DFT results

L21 Co2FeAl, under uniaxial strain of -1.5% in the [111] direction by optB88-vdW => magnetization M 1.23 μB per atom; vs experiment: unstrained Co2FeAl (Fm-3m): saturation moment per atom 1.38 μB (at 4.2 or 5 K)
ε-Co3N by HSE => magnetization M 1.51 μB per atom
FeGa2S4 (P-42m, tetragonal) by HSE12s (remark: not the ground state) => magnetization M 0.57 μB per atom
ErScO2 (R-3m, rhombohedral) by GGA-PBEsol => magnetization M 0.68 μB per atom
ZrCoNi4 (F-43m), at 2.5 GPa by HSE => magnetization M 0.51 μB per atom
Mn2P (P4/nmm, tetragonal) by HSE (remark: not the ground state) => magnetization M 2.94 μB per atom
Ti3Zn2Cd (Cmmm, orthorhombic), constrained to the Ti3Zn2Ga lattice by HSE => magnetization M 0.46 μB per atom
Ni2InF8 (C2/m) by vdW-DF-cx (remark: not the ground state) => magnetization M 0.28 μB per atom
CuMg2As2O8 (P-1, triclinic) by GGA-PBEsol => magnetization M 0.08 μB per atom
ScFe4Au (F-43m, cubic) by r2SCAN+rVV10 => magnetization M 1.59 μB per atom
Co2ZnSn (Fm-3m, cubic), biaxial ε_∥ = +2.4%, (110) plane by r²SCAN => magnetization M 0.34 μB per atom
Co2NiGa (F-43m) by r²SCAN => magnetization M 1.00 μB per atom
BaMoF6 (R-3m, rhombohedral) by PBEsol+U+SOC => magnetization M 0.25 μB per atom
Rb2MnI4 (I4/mmm, tetragonal), -2.25% biaxial strain parallel to (001), zero out-of-plane strain by M06-SX => magnetization M 0.00 μB per atom
Sr2Cr3As2O2 (I-4m2, tetragonal), biaxial ε_∥ = -1%, (001) plane by LDA => magnetization M 0.37 μB per atom
MoFe4 (Fmmm, orthorhombic) by LDA (VWN) => magnetization M 1.71 μB per atom
MnGa4 (Im-3m, cubic), biaxial ε_∥ = +2%, (001) plane by r2SCAN+SOC => magnetization M 0.00 μB per atom
V6ZnAu (Pm-3, cubic) by r2SCAN+rVV10 => magnetization M 0.39 μB per atom
Lu2Mn3NiSi4 (C222, orthorhombic) by HSE => magnetization M 1.23 μB per atom
Sr2CrNbO6 (C2/m), +1% uniaxial strain along [010] by r2SCAN+rVV10 (remark: not the ground state) => magnetization M 0.30 μB per atom
ScTiFe4 (F-43m, cubic) by PBEsol+SOC (remark: doubtful) => magnetization M 1.00 μB per atom
VAu (P4/nmm, tetragonal), at a pressure of 8 GPa by r²SCAN => magnetization M 0.43 μB per atom
CoPtCu2 (C2/m, monoclinic) by HSE => magnetization M 0.50 μB per atom
FeB-type MnB (Pnma, orthorhombic), +2% biaxial strain parallel to (100), zero out-of-plane strain by r2SCAN+rVV10 => magnetization M 1.05 μB per atom; vs experiment: unstrained MnB (Pnma): saturation moment per atom 0.96 μB (0 K)
Fe3In (Pm-3m) by HISS => magnetization M 2.17 μB per atom
FeCoNi2 (P4/mmm, tetragonal), biaxial ε_∥ = -1%, (001) plane by OFR2 => magnetization M 1.39 μB per atom
Ba2ErPO6 (Fm-3m, cubic) by sX-LDA => magnetization M 0.30 μB per atom
Mg4Mn4Si3Ge (I4mm, tetragonal), +1.5% [110] uniaxial strain, lateral dimensions fixed by HSE (remark: not the ground state) => magnetization M 1.37 μB per atom
NiCu (Pmma), on the lattice of PtCu by HSE12 => magnetization M 0.51 μB per atom
Cs2MoOCl5 (I4mm, tetragonal) by LDA => magnetization M 0.11 μB per atom
BaMnWO6 (P312, trigonal), under uniaxial strain of +1% in the [11-20] direction by WC => magnetization M 0.33 μB per atom
VPt3 (Pm-3m), -1.5% uniaxial strain along [001] by r2SCAN+SOC => magnetization M 0.34 μB per atom; vs experiment: unstrained VPt3 (Pm-3m): saturation moment per atom 0.025 μB (4.2 K, high-field magnetization to 150 kOe)